Computed values

ZnPb2SnTe4 [P2/m] by r²SCAN => volume 31.2 Å³/atom
Ga3BAs4 [P-4m2] by HSE => volume 20.4 Å³/atom
Ag2WS4 [I-42m] by r2SCAN+rVV10 => volume 24.0 Å³/atom
Pt7Ni2 [P-31m], +2.4% (11-20) biaxial strain by GGA-PBEsol => volume 14.6 Å³/atom
Y3NiLi2Al3 [P-62m] by r²SCAN => volume 20.2 Å³/atom
Rh2CuSn [P4/mmm] by r2SCAN-L => volume 15.0 Å³/atom [expt.: Rh2CuSn (Fm-3m): volume = 14.51 Å³/atom (diffraction)]
PdSO4 [C2/c] by GGA-PBEsol => volume 14.4 Å³/atom
V4RhAu3 [I4/mmm] by r²SCAN => volume 14.6 Å³/atom
ZnS [I4/m] by r²SCAN => volume 23.3 Å³/atom [expt.: ZnS (10-layer polytype, P63mc): volume = 19.76 Å³/atom (diffraction)]
LaTeO3F [P-1] by GGA-PBEsol => volume 19.3 Å³/atom
In3GaAs2Sb2 [Pmm2] by PET-OMAD-S (machine-learned potential) => volume 29.8 Å³/atom
Ga2AlP2As [P3m1], +2.4% (0001) biaxial strain by r²SCAN => volume 21.9 Å³/atom
In2Al4N3P3 [P3m1] by HISS => volume 16.6 Å³/atom
sphalerite-type CdTe, uniaxially strained by +1.6% along [110] by GGA-PBEsol => volume 34.4 Å³/atom [expt.: unstrained CdTe (F-43m): volume = 34.01 Å³/atom (diffraction)]
RuRh2Al4 [Cmmm] by r²SCAN => volume 14.7 Å³/atom
Cs2ThI6 [P-3m1] by GGA-PBEsol => volume 46.0 Å³/atom